PBE+D3(BJ) predicts that Mo4S5Se3 (P3m1) has a hole mass (harmonic mean over directions) of 0.936 m_e. r2SCAN predicts that CaMg2Bi2 (P-3m1, no. 164) ((0001) plane strained biaxially by +0.5%) has a hole mass (harmonic mean over directions) of 0.148 m_e, an energy relative to the unstrained cell of 0.410 meV/atom and a mean in-plane stress, positive in tension of 0.450 GPa. Experiment gives unstrained CaMg2Bi2 (P-3m1) a hole mass of 0.46 m_e (single crystal, density-of-states mass from room-temperature Seebeck and Hall data). PBEsol gives ordered In0.5GaAl0.5O3 (Cm, no. 8) ((001) plane strained biaxially by +0.8%) (remark: doubtful) a hole mass (harmonic mean over directions) of 1.780 m_e. PBE gives ScAu2CrO4 (P-3m1, no. 164) (remark: doubtful) a hole mass (harmonic mean over directions) of 1.360 m_e. LDA gives SnC (P63mc) (+3% biaxial strain in the (0001) plane) a hole mass (harmonic mean over directions) of 0.176 m_e. TPSS gives Te2MoO9 (Cmmm, no. 65) (remark: doubtful) a hole mass (harmonic mean over directions) of 1.601 m_e. PBEsol gives ordered Ga0.625Al0.375P0.5As0.5 (R3m, no. 160) (under biaxial strain of +2% in the (10-10) plane, other dimensions fixed) a hole mass (harmonic mean over directions) of 0.176 m_e, an energy relative to the unstrained cell of 9.371 meV/atom and a mean in-plane stress, positive in tension of 3.463 GPa. r2SCAN predicts that In2GaAl2P5 (R3m) (+1% biaxial strain in the (10-10) plane) has a hole mass (harmonic mean over directions) of 0.281 m_e. WC predicts that wurtzite zinc monoselenide (P63mc, no. 186) (under biaxial strain of +3% in the (0001) plane, other dimensions fixed) has a hole mass (harmonic mean over directions) of 0.175 m_e. As measured, unstrained ZnSe (phase not stated) has a hole mass of 0.6 m_e (300 K, zincblende and wurtzite not distinguished). PBEsol gives LiBiCr4O8 (I-4m2, no. 119) (uniaxial strain ∥ [100]: +3.6%) (remark: doubtful) a hole mass (harmonic mean over directions) of 1.752 m_e. PBE predicts that SbTaO4 (Cmmm) has a hole mass (harmonic mean over directions) of 1.255 m_e, a shear modulus (Hill average) of 57.86 GPa and a Young's modulus (Hill average) of 153.6 GPa. PBE predicts that CsRbSnBr6 (F-43m, no. 216) (remark: doubtful) has a hole mass (harmonic mean over directions) of 1.404 m_e. r2SCAN gives YScInN3 (I4mm) (-1% biaxial strain in the (100) plane) a hole mass (harmonic mean over directions) of 0.417 m_e, an energy relative to the unstrained cell of 3.212 meV/atom and a mean in-plane stress, positive in tension of -4.032 GPa. PBEsol gives Ge3Si3N8 (R3) (remark: doubtful) a hole mass (harmonic mean over directions) of 1.458 m_e. PBE+D3(BJ) predicts that CaCdCl4 (C2/m, no. 12) (remark: doubtful) has a hole mass (harmonic mean over directions) of 1.545 m_e. PBE predicts that InY3Al2N6 (P3m1) has a hole mass (harmonic mean over directions) of 0.808 m_e.